First-principles data

Within r²SCAN, Y$_5$Ge$_2$O$_{12}$ (C2/m) (-1.2% axial strain in the [100] direction) is found to have a longest Y bond length in the first coordination shell of 2.373 Å and an average Poisson strain of 0.408 %.
Within HSE, CsAcSe2 (P63/mmc) is found to have a bulk elastic modulus of 30 GPa.
C$_{28}$H$_{18}$N$_2$O$_2$ (P2$_1$/c) (under an applied pressure of 4.5 GPa) was studied in non-SCC DFTB+LJ (tight binding), where its theoretical E$_g$^dir equals 0.877 eV. As measured, C28H18N2O2 (P21/c) has an optical gap of 1.7 eV (film, UV-vis absorption edge).
Sn$_9$C$_7$ (P3m1) was studied in LDA, where its DOS near E$_F$ (about ±0.4 eV) equals 0.278 states/eV per atom.
Within SevenNet-l3i5 (machine-learned potential), TaCr$_5$ (Cmmm) is found to have a wavenumber of the lowest-lying optical phonon at the Brillouin zone centre (negative if imaginary) of 93.06 cm^-1.
Within SCAN, CoNi (P-3m1) is found to have a net magnetization of 1.24 μB per atom. Experiment gives Co0.5Ni0.5 (alloy, fcc, Fm-3m) a saturation moment per atom of 1.173 μB (298 K).
Co$_2$AgSn$_4$ (R$\bar{3}$m) was studied in GGA-PBEsol, where its elastic stiffness constant C$_{33}$ equals 177.0 GPa, its elastic stiffness constant C$_{44}$ equals 53.71 GPa, its Voigt-Reuss-Hill Poisson ratio ν$_{VRH}$ equals 0.307, its polycrystalline P-wave velocity equals 4.350 km s⁻¹, its v$_t$ (polycrystal) equals 2.296 km s⁻¹ and its elastic-constant Debye temperature T$_D$ equals 285.8 K.
Within r²SCAN, LuAlSi$_2$ (P$\bar{3}$m1) is found to have a bulk elastic modulus of 88 GPa.